Formula	Symmetry	Case	Method	V/N [Å^3/atom]	experimental value
AlGaMgSe4	R3m	-	MACE-MPA-0 (machine-learned potential)	24.6	-
LiSc2Ga2	P4/mbm	(100) in-plane biaxial strain of -2.4%	DFT-PBE	19.0	-
fcc copper	-	-	LAK	12.2	volume = 11.81 Å³/atom (diffraction)
Sr3HfTi2O9	P4/mmm	at 16 gigapascals	DFT-PBE	11.9	-